Calculated properties

PBEsol run on IrB (P-6m2), (10-10) surface finished: surface energy = 2.21 J/m2
r2SCAN run on Ca₂Pt₂Ga (C2/c, #15), neutral vacant Ca site (Va(Ca)) finished: change of the net moment by a vacancy = 0.00 μB
r2SCAN run on Lu₂Hf₂O₇ (C2/m, #12), (021) facet finished: surface energy = 1.26 J/m2
RPBE run on spinel Co₂SiO₄, (100) facet finished: adsorption energy of H by RPBE = -0.25 eV, adsorption energy of OOH by RPBE = 3.299 eV, adsorption energy of H less that of OOH by RPBE = -3.55 eV
PBEsol run on Sc₅Pd₂Ga₅ (Immm, #71), (013) facet finished: surface energy = 1.51 J/m2
the study of adsorption in HSE06+D4 (starting from r2SCAN's structures) run on Nd₂GeP (Cmcm, #63), (010) facet finished: adsorption energy of O by HSE06+D4 = -1.31 eV, adsorption energy of S by HSE06+D4 = -2.18 eV, adsorption energy of O less that of S by HSE06+D4 = 0.866 eV
r2SCAN+rVV10 run on Hg₂ZnSe₃ (Cc, #9) finished: shear modulus = 17 GPa, Young's modulus = 47 GPa
r2SCAN run on RhNb₃₁N₃₂ (Pm-3m, #221) finished: volume = 10.7 Å³/atom
HSE06 run on Cu₂HgSnTe₂S₂ (C2, #5) finished: calculated band gap = 0.52 eV
HSEsol run on CdGa₂SnP₄ (I-42m, #121) finished: calculated least direct gap = 1.70 eV, calculated band gap with spin-orbit coupling = 1.66 eV, density = 4.62 g/cm³, energy above competing phases = 26 meV/atom
r2SCAN run on Zr₆MnTe₂ (P-62m, #189) finished: surface energy of the lowest termination of the easiest face = 0.63 J/m², work function of the lowest termination of the easiest face = 4.75 eV
PBEsol run on TiV₃C₂As₂ (P3m1, #156) finished: formation energy = -0.73 eV/atom
r2SCAN run on GaCrTeO6 (P42nm) finished: density = 6.13 g/cm³, energy above competing phases = 1 meV/atom, cohesive energy = 4.63 eV/atom
r2SCAN run on Zr₃SiO₈ (I-42m, #121), Cl interstitial defect (Clᵢ) finished: change of the cell's net moment with one Cl atom added = 1 μB
r2SCAN+rVV10 run on NaCl-type HoP finished: shear modulus = 69 GPa, Young's modulus = 167 GPa
evGW0 from r2SCAN run on BiGeTe3 (R-3) finished: least direct gap by evGW0 = 0.69 eV
r2SCAN run on GaSi64 (P-43m) finished: bulk modulus = 95 GPa
r2SCAN run on Lu₂NiAg (P4/mmm, #123), (103) facet, non-spin-polarized finished: surface energy = 1.22 J/m2
r2SCAN run on InAl₂N₃ (Cmc2₁, #36) finished: electronic permittivity by r2SCAN = 5.06
HSE06 run on Gd3Al5O12 (Ia-3d) finished: calculated least direct gap = 5.99 eV; vs observed: optical gap 5.87 eV (garnet, UV/vis absorption)
r2SCAN run on Zr₂Mn₃Os (P6₃/mmc, #194) finished: surface energy of the lowest termination of the easiest face = 1.75 J/m², work function of the lowest termination of the easiest face = 4.03 eV
r2SCAN run on NaGaO₂ (Pbca, #61) finished: volume = 12.9 Å³/atom; vs observed: volume 13.04 Å³/atom (295 K, diffraction)
r2SCAN run on Na₂AgF₄ (P2₁/c, #14) finished: bulk modulus = 46 GPa
the study of doping limits (r2SCAN, against HSE06's band edges) run on CdZnGe2As4 (I-4) finished: n-type doping limit below the conduction-band bottom = -0.24 eV, p-type doping limit above the valence-band top = -0.11 eV, lower doping limit = -0.24 eV